crystal, space group, system, method, volume [Å3/atom], experimental value
PtMg2, Fm-3m, -, SCAN, 19.8, -
ordered GaTe0.5Se0.5, R3m, (0001)-plane biaxial strain: -0.75%, PBE+D3(BJ), 26.9, -
ordered Cd0.75Zn0.25S0.5Se0.5, R3m, (11-20)-plane biaxial strain: -1.5%, PBEsol, 24.6, -
Al2TiLi3O6, C2/m, -, PBEsol, 8.5, -
ordered Ge0.5Si0.5O2, I-4, (110)-plane biaxial strain: -0.75%, PBE, 15.7, -
AlW2N3, Immm, under an applied pressure of 8 GPa, PBEsol, 9.2, -
cubic HfSrO3, Pm-3m, under an applied pressure of 3 GPa, rSCAN, 13.6, -
cubic perovskite CaSnO3, Pm-3m, -, PET-OMAD-S (machine-learned potential), 13.0, volume 10.97 Å³/atom (diffraction)
ordered Sn1.5Ge0.5C, P3m1, under an applied pressure of 4 GPa, PBE, 19.4, -
FeCd13, C2/m, +3% uniaxial strain along [010], PBEsol, 20.1, -
ordered Zr0.25Ti0.75O2, C222, (010)-plane biaxial strain: +0.8%, GFN1-xTB (tight binding), 10.9, -
Cd3STe2, Cm, under an applied pressure of 2 GPa, Stillinger-Weber (force field), 29.5, -
PtCoSi4, P4/mmm, -, PBEsol, 14.2, -
ordered Ge0.25Si0.75, Cm, (001)-plane biaxial strain: -1%, PET-OMAD-S (machine-learned potential), 20.3, -
Ni3SeO6, R3, -, PET-OMat-S (machine-learned potential), 10.1, -
ordered Ga0.5Al0.5N, R-3m, (0001)-plane biaxial strain: -2%, revPBE+D3, 8.6, -